DFT results

Task: estimate the r2SCAN result for B2 NiMn (Pm-3m) (at 8 GPa).
Answer: magnetic moment 2.35 μ_B/atom

Task: estimate the rev-vdW-DF2 result for TiMo2ReS8 (P3m1).
Answer: magnetic moment 0.04 μ_B/atom

Task: estimate the r2SCAN result for Al1 Mn2 W1 (#225).
Answer: magnetic moment 1.30 μ_B/atom

Task: estimate the PBEsol0 result for Cd1 Mn1 Se2 (#8).
Answer: magnetic moment 0.00 μ_B/atom

Task: estimate the PBEsol result for O4 Ru1 Ta1 (#65).
Answer: magnetic moment 0.04 μ_B/atom

Q: What does LDA give for L12 AlNi₃?
A: The magnetic moment is 0.00 μ_B/atom.
In experiments on AlNi3 (Pm-3m), the saturation moment per atom is 0.0563 μB (magnetization measurement).

Q: What does LAK give for AuNi2 (I4/mmm) (spins alternating (110) planes)?
A: The magnetic moment is 0.00 μ_B/atom.

Task: estimate the PBE+U result for Co1 La1 O6 Sr3 (#167).
Answer: magnetic moment 0.00 μ_B/atom

Q: What does PBE give for NbMn2 (P63/mmc) (-1.5% uniaxial strain along [11-20])?
A: The magnetic moment is 0.22 μ_B/atom.

Task: estimate the PBEsol result for Bi1 Mg1 Mn1 (#216).
Answer: magnetic moment 1.23 μ_B/atom

Task: estimate the r2SCAN result for Fe5 Li5 O12 V2 (#5).
Answer: magnetic moment 0.37 μ_B/atom

Task: estimate the r2SCAN result for Fe1 Ni1 (#166) (+2% [112̄0] uniaxial strain).
Answer: magnetic moment 1.72 μ_B/atom
When unstrained Fe0.5Ni0.5 (alloy, Fm-3m) is measured, the saturation moment per atom is 1.69 μB (experimental value quoted from Swartzendruber et al.).

Task: estimate the PBE result for AuFe (R-3m).
Answer: magnetic moment 1.45 μ_B/atom

Q: What does PBE give for Ba2 F2 Ni2 O1 S2 (#139)?
A: The magnetic moment is 0.20 μ_B/atom.

Task: estimate the PBEsol result for Mn1 Ni6 Pd1 (#123).
Answer: magnetic moment 0.81 μ_B/atom

Q: What does PBEsol+U give for O6 Sr1 Ti3 (#123)?
A: The magnetic moment is 0.20 μ_B/atom.